HSE06 hybrid DFT run on monoclinic H2V2O5(100) [C2/m], film thickness 11.9 Å (remark: doubtful: the result may owe much to the strain of another method's geometry) finished: calculated band gap = 0.47 eV; vs observed: H2V2O5 (C2/m): optical gap = 1.2 eV (nanostructure, absorption onset from reflectance)